Computed values

Calculations on monoclinic La2Y2N2S3 (C2/m) with PBE yield a theoretical density of 4.57 g/cc, a decomposition energy ΔE_d (compound minus competing phases) of 39 meV atom⁻¹ and an atomization energy per atom of 6.01 eV per atom.
Experimentally, Li2Te (Fm-3m) has a formation enthalpy of -85 kcal/mol (298 K). With r2SCAN, we obtain for Li2Te (Pnma) an E_f of -1.1 eV per atom.
With PBE, we obtain for orthorhombic ScNiSi2 (Cmcm) a theoretical density of 4.43 g/cc, a decomposition energy ΔE_d (compound minus competing phases) of 0 meV atom⁻¹, an atomization energy per atom of 5.24 eV per atom and a density of states at the Fermi energy of 0.40 per eV per atom.
Calculations on Cs4Fe4O9 (P-3) with r²SCAN+rVV10 yield an E_f of -1.7 eV per atom.
When Mn5O8 (C2/m) is measured, the ordered moment is 3.8 μB (for Mn, 9 K, neutron powder diffraction). With PBE+U, we obtain for rhombohedral Mn5O8 (R-3m) a largest atom-resolved magnetic moment of 4.14 μB, a spontaneous magnetization of 1.52 T and an energy of the lowest non-ferromagnetic order relative to the ferromagnetic state of 6 meV per magnetic atom.
Calculations on monoclinic (C12H8Cl)Cl (P2_1) with r²SCAN+D4 yield a theoretical density of 1.53 g/cc and a decomposition energy ΔE_d (compound minus competing phases) of 250 meV atom⁻¹.
With r2SCAN, we obtain for monoclinic BaCuF5 (C2/c) a magnetic moment per atom of 0.0 Bohr magnetons per atom.
With r²SCAN+U, we obtain for tetragonal CoF2 (cobalt fluoride) (P4_2/mnm) a maximum altermagnetic splitting ΔE_max of 0.40 eV, an average altermagnetic spin splitting of 0.043 eV and an energy of the lowest non-altermagnetic order relative to the lowest altermagnetic order of 2.0 meV per magnetic atom.
Calculations on perovskite-type RbNbO3 (Amm2) with PBE yield a theoretical density of 5.18 g/cc, a decomposition energy ΔE_d (compound minus competing phases) of 63 meV atom⁻¹ and an atomization energy per atom of 5.87 eV per atom.
Calculations on triclinic K35F37 (P-1) with HSE06 yield a theoretical bandgap energy of 2.8 eV.
With r2SCAN, we obtain for BaLaZn2Sn2 (P-3m1) a magnetic moment per atom of 0.0 Bohr magnetons per atom.
Measurements on Cd2P2Se6 (R-3) find a band gap of 2.29 eV. Calculations on rhombohedral Cd2P2Se6 (cadmium phosphorus triselenide) (R-3) with DD-RSH-CAM with spin-orbit coupling yield a theoretical bandgap energy of 2.5 eV.
With r2SCAN, we obtain for Ba2MgN2 (Ibam) a theoretical density of 5.58 g/cc and an atomization energy per atom of 3.66 eV per atom.
Calculations on NiAu (P4/mmm) with PBEsol yield a largest atom-resolved magnetic moment of 0.33 μB, a spontaneous magnetization of 0.14 T, a spin polarization ratio at the Fermi energy (absolute value) of 71 % and an energy of the lowest non-ferromagnetic order relative to the ferromagnetic state of 5 meV per magnetic atom.
Calculations on triclinic Ru2Br3Cl12 (P-1) with r²SCAN+rVV10 yield a theoretical density of 3.03 g/cc, a decomposition energy ΔE_d (compound minus competing phases) of 32 meV atom⁻¹, an atomization energy per atom of 2.47 eV per atom and a density of states at the Fermi energy of 0.41 per eV per atom.
With r²SCAN+U, we obtain for Ruddlesden-Popper Sr2CoO4 a volume of 13 A^3/atom.